First-principles data

crystal & symmetry & system & method & remark & calculated band gap [eV] & measured \\
\hline
TiSnBa2O6 & P4/mmm, tetragonal & under 16 GPa pressure & DFT (PBE) & doubtful & 1.97 & - \\
ordered Ge0.5Si2.5N4 & I-4, tetragonal & (001)-plane biaxial strain: +1.6% & HSE06@PBE & - & 4.94 & - \\
WB4 & Immm, orthorhombic & - & revTPSS & - & 0.00 & - \\
SrZn2Ge2 & I4/mmm & at 0.5 GPa & DFT (PBE) & - & 0.00 & SrZn2Ge2 (I4/mmm) at ambient pressure: band gap = 0 eV (metallic, no gap) \\
Bi4TeSe3 & R-3m & - & DFT (PBEsol) & - & 0.00 & - \\
Li2SrTa2Se7 & I4/mmm & on the lattice of Li2SrTa2S7 & DFT (PBE) & - & 0.00 & - \\
SnZnCs6S6 & Cm, monoclinic & biaxially strained by +2.4% in the (100) plane, cell otherwise fixed & PBEsol+D3(BJ) & - & 1.93 & - \\
rutile HfO2 & - & - & DFT (PBE) & - & 3.93 & HfO2 (phase not stated): band gap = 5.6 eV (approximate, gate dielectric) \\
AuAgS & Fddd, orthorhombic & biaxially strained by +2.4% in the (001) plane, cell otherwise fixed & DFT (PBEsol) & doubtful: the k-points may have missed a band edge, or a crossing of bands & 0.25 & - \\
Au3CsO2 & P-3m1, trigonal & - & HSE06+D3(BJ) & - & 3.02 & - \\
W2Ta5C7 & R-3m, rhombohedral & uniaxial [1-100] strain of -2% & DFT (r2SCAN) & - & 0.00 & - \\
vacancy-ordered double perovskite Rb2SnCl6 & Fm-3m & - & hybrid DFT (HSE06) & - & 3.85 & optical gap = 4.42 eV (powder, diffuse reflectance) \\
AgBiPCl & Pmn21 & +0.75% uniaxial strain along [100] & PBE0 & - & 1.58 & - \\
ordered PbZr0.5Ti0.5O3 & I4mm, tetragonal & (001)-plane biaxial strain: -2.4% & DFT (LDA) & - & 2.18 & - \\
ordered BeTe0.25Se0.75 & P-43m, cubic & - & DFT (PBEsol) & - & 1.86 & - \\
Ga4Se3S & R3m & - & BLYP+D3(BJ) & - & 0.54 & - \\